Calculated properties

Within r²SCAN, a neutral Au vacancy (site 1 of 2) in orthorhombic Sr2Au3Bi intermetallic [Fmmm] (supercell size: 36 atoms) is found to have a near-Fermi-level density of states (DOS, window half-width ≈ 0.4 eV) of 0.271 states/eV per atom.
A Pd-for-Sn substitution in NiAs-type SnCu (substituted fraction x = 1/16) was studied in r2SCAN+D3(BJ), where its ΔE_sub equals 0.46 eV.
Within r²SCAN, the cubic K2YO6I(110) surface [Fm-3m] (5.8 Å thin film) is found to have a calculated min. direct gap of 2.818 eV.
Within OFR2, S substituting for O in Sc6Al2O [Fm-3m] (1 in 4) is found to have a near-Fermi-level density of states (DOS, window half-width ≈ 0.4 eV) of 0.978 states/eV per atom.
Within HSE06, the (10-11) surface of Pd2Ni2Zn3 [R-3m] (10.5 Å film) is found to have a calculated E_gap of 0.00 eV.
I substituting for Se (next to 3 Nb) in NbMoS2Se2 [P3m1] (1 in 8) was studied in LDA, where its near-Fermi-level density of states (DOS, window half-width ≈ 0.4 eV) equals 0.306 states/eV per atom.
Within rev-vdW-DF2, luzonite Cu3AsS4 is found to have a near-Fermi-level density of states (DOS, window half-width ≈ 0.4 eV) of 0.258 states/eV per atom.
The (010) surface of Ca2Pd2Ga [C2/c] (11.3 Å film) was studied in HSE06, where its near-Fermi-level density of states (DOS, window half-width ≈ 0.2 eV) equals 0.388 states/eV per atom.
Se substituting for I in a sheet of SrHI (1 in 8) was studied in GGA-PBEsol, where its net spin magnetic moment per cell equals 1 μB.
the tetragonal sodium magnesium tin selenide Na2MgSnSe4(100) surface [I-4] (6.9 Å thin film) was studied in GGA-PBEsol, where its E_surf equals 0.32 J m⁻².
the hexagonal molybdenum indium sulfide Mo3InS3(0001) surface [P6_3/m] (4.4 Å thin film) was studied in r²SCAN, where its E_vac − E_F equals 4.57 eV.
A neutral Co-on-Fe antisite in rhombohedral Ta2Fe3Co intermetallic [R-3m] (24-site supercell, all Δμ = 0 relative to the elemental phases) was studied in r²SCAN, where its defect formation energy equals -0.06 eV.
the monoclinic calcium titanium tungsten oxide CaTi2WO8(100) surface [C2/m] (10.5 Å thin film) was studied in HSE06, where its mean nearest-neighbour (NN) spacing equals 1.841 Å, its height difference between the highest and lowest nuclei in the film equals 9.398 Å and its min. internuclear distance equals 1.690 Å.
monoclinic Bi5SbSe3Te6 [Cm] was studied in r2SCAN+D3(BJ), where its calculated E_gap equals 0.53 eV.
Measurements on undoped BiSBr (Pnma) find a band gap of 1.95 eV (experimental value quoted from Springer Materials). A Se-for-Br substitution in demicheleite-(Br) (bismuth sulfobromide) (substituted fraction x = 1/8) was studied in PBE0@PBE (remark: doubtful), where its calculated maximum bandgap in the neighbourhood of the Fermi energy equals 1.634 eV.
monoclinic ferric titanate [C2/c] was studied in r²SCAN, where its unit cell dimension a equals 10.12 Å, its lattice parameter b equals 5.001 Å and its lattice constant c equals 7.022 Å.
Within rev-vdW-DF2, a two-dimensional (2D) nanosheet of monoclinic SnGeBi4Te8 [Cm] (layer number N = 1) (remark: doubtful: the gap is so narrow that the bands may be inverted) is found to have a hole effective mass (harmonic mean over directions) of 0.363 mₑ.
monoclinic Mg2Zn4SeS4Te [Cm] was studied in MACE-MPA-0 (machine-learned potential), where its mean atomic volume equals 23.3 A^3/atom.
the monoclinic indium gold zirconium telluride InAuZrTe3(010) surface [P2_1/m] (4.1 Å thin film) was studied in r²SCAN, where its calculated E_gap equals 1.29 eV.
A two-dimensional (2D) nanosheet of monoclinic nickel tantalum sulfide NiTa2S6 [C2/m] (layer number N = 1) was studied in HSE06+D3(BJ) (remark: doubtful), where its calculated E_gap equals 0.34 eV.
Within HSE06, a (11-20)-oriented surface of trigonal RuNi3Cu2 intermetallic [P3m1] (3.8 Å thin film) is found to have a calculated E_gap of 0.00 eV.
Within HSE06, the tetragonal Zr2N2O(100) surface [I4/mmm] (6.0 Å thin film) is found to have a mean nearest-neighbour (NN) spacing of 2.018 Å, a height difference between the highest and lowest nuclei in the film of 4.084 Å and a min. internuclear distance of 1.959 Å.
tetragonal Cs2SnBr4I2 [I4/mmm] was studied in GGA-PBEsol, where its Voigt–Reuss–Hill shear modulus equals 5.60 GPa, its Young's modulus E in the Hill approximation equals 14.36 GPa, its elastic stiffness constant C11 equals 18.57 GPa, its elastic stiffness constant C12 equals 5.48 GPa and its elastic stiffness constant C13 equals 8.99 GPa.
N substituting for O (site 1 of 2) in Nb4O5 [P42/nmc] (1 in 20) was studied in r²SCAN, where its ΔE_sub equals 2.89 eV.
cubic iron aluminum germanide Fe2AlGe [Pm-3m] was studied in N12, where its near-Fermi-level density of states (DOS, window half-width ≈ 0.4 eV) equals 0.953 states/eV per atom.
the rhombohedral lithium tin bromide LiSnBr3(11-20) surface [R3c] (14.4 Å thin film) was studied in GGA-PBEsol, where its E_surf equals 0.18 J m⁻².
Within r²SCAN, monoclinic Mg4Zn2S4TeSe [Cm] is found to have a hole effective mass (harmonic mean over directions) of 0.697 mₑ and an excess enthalpy over a mechanical mixture of Cmc21 Mg2ZnS2Se and Cmc21 Mg2ZnS2Te of 4.605 meV atom⁻¹.
A (110)-oriented surface of tetragonal Sc2RuIn intermetallic [P4/mmm] (4.6 Å thin film) was studied in v2-sregTM, where its E_vac − E_F equals 4.11 eV.
Within HSE06, a neutral As interstitial in tetragonal Ca8As5P [I-4] (supercell size: 28 atoms) is found to have a near-Fermi-level density of states (DOS, window half-width ≈ 0.4 eV) of 0.148 states/eV per atom.
the trigonal molybdenum manganese gallium carbide Mo3MnGa2C2(11-20) surface [P3m1] (7.5 Å thin film) was studied in GGA-PBEsol, where its E_surf equals 2.53 J m⁻².
Within GGA-PBEsol, the orthorhombic CuBiSF2(110) surface [Cmcm] (11.0 Å thin film) is found to have an ionization potential of 5.56 eV.
Within r²SCAN, a neutral Al vacancy (next to 2 As and 2 P) in monoclinic Al2B4PAs5 [Cm] (36-site supercell, all Δμ = 0 relative to the elemental phases) is found to have a defect formation energy of 1.55 eV.